DFT results

formula, symmetry, case, measured, functional, remark, result
tetragonal Co₄Ni₂Al₃In₃, "I4/mmm, tetragonal", -, -, HISS, doubtful, volume 14.5 Å³ per atom
cubic NaAgLiRhH₆, "F4̄3m, cubic", -, -, DFT-LDA, -, volume 8.3 Å³ per atom
Z-phase NbCrN, -, +1% strain applied along the [001] axis, unstrained NbCrN (P4/nmm): volume 11.36 Å³/atom (diffraction), DFT-LDA, -, volume 10.8 Å³ per atom
LiNbO3-type ZnTiO₃, "R3c, rhombohedral", -3% strain applied along the [0001] axis, -, r²SCAN+D3(BJ)-ATM, -, lowest optical phonon at the zone centre (negative if imaginary) 129.3 cm⁻¹; mean electronic relative permittivity 5.641; long-wavelength refractive index (mean over directions) 2.375; birefringence (extraordinary less ordinary index) -0.162
AuInTe2, I-42d, -, -, vdW-DF2, without LO-TO splitting, highest zone-center phonon 138 cm⁻¹
NiTe, R-3m, -2% uniaxial strain along [1-100], -, PBEsol+DMFT, -, largest lasting moment of a d shell in the paramagnet 0.076 μB; largest instantaneous moment of a d shell 1.007 μB; mass enhancement of the quasiparticles 1.315
Al2B3N5, Imm2, at 3 GPa, -, r²SCAN, without LO-TO splitting, highest zone-center phonon 1076 cm⁻¹
tetragonal SiS₂, "I4̄2d, tetragonal", biaxially strained by -1.6% in the (110) plane, -, PET-OMAD-S+D3(BJ) (machine-learned potential), -, "energy relative to the unstrained cell 2.197 meV/atom; mean in-plane stress, positive in tension -1.089 GPa"
trigonal KNaTiF₆, "P312, trigonal", -, -, DD-RSH-CAM, -, calculated smallest direct gap 12.59 eV
triclinic Cs₂Hg₃Zr₂S₈, "P1̄, triclinic", -, -, r²SCAN, without LO-TO splitting, highest zone-center phonon 382 cm⁻¹
cubic Rb₂SeF₆, "Fm3̄m, cubic", -, -, r²SCAN+D3(BJ), -, calculated band gap 4.73 eV
Zr4Ta4Se3S, I4mm, on the lattice of Ti4Ta4Se3S, -, r²SCAN+D3(BJ), -, mean distance to the nearest neighbour 2.639 Å; mean distance from the Zr site to its first shell of neighbours 2.891 Å
cubic Co₇Al, "Fm3̄m, cubic", +1.5% strain applied along the [001] axis, -, GGA-PBEsol, without LO-TO splitting, highest zone-center phonon 386 cm⁻¹
orthorhombic MgInSc₂Ni, "Cmcm, orthorhombic", -, -, MACE-MPA-0 (machine-learned potential), -, formation energy -0.34 eV per atom
CaAl2Te4, Cccm, -, -, r²SCAN, -, calculated band gap 1.81 eV
trigonal GaB₂NAs₂, "P3m1, trigonal", pressure: 6 GPa, -, GGA-PBEsol, -, lowest optical phonon at the zone centre (negative if imaginary) 103.3 cm⁻¹
orthorhombic InGa₃AlSb₅, "Imm2, orthorhombic", -, -, optB88-vdW, -, calculated band gap 0.00 eV
Hf3TiN4, Cmmm, -, -, HSE, -, formation energy -1.76 eV per atom
tetragonal B₂AsSb, "P4̄m2, tetragonal", +4.5% [100]/[001] shear strain, -, evGW0@PBEsol, -, calculated band gap 1.15 eV
tetragonal SiBr₄, "I4̄2m, tetragonal", -, -, G0W0+BSE, -, binding energy of the lowest direct exciton 2.151 eV; energy of the lowest bright exciton 5.887 eV; refractive index at 589 nm with excitons 1.731
Sr2CuO3, Immm, "+2% uniaxial strain along [001], other dimensions held", -, GGA-PBEsol, -, lowest optical phonon at the zone centre (negative if imaginary) 114.4 cm⁻¹
orthorhombic TiWMo₂Si₈, "Pmmm, orthorhombic", -, -, PET-OMat-S (machine-learned potential), -, lowest optical phonon at the zone centre (negative if imaginary) 151.8 cm⁻¹
tetragonal Sc₂RuAgC, "P4/mmm, tetragonal", -, -, HISS, -, calculated band gap 0.00 eV
LuCuGa, P63/mmc, -, -, r²SCAN, -, density 9.545 g/cm³; mean distance to the nearest neighbour 2.642 Å; lattice constant a 4.272 Å; lattice constant c 6.786 Å; mean distance from the Ga site to its 3 nearest neighbours 2.466 Å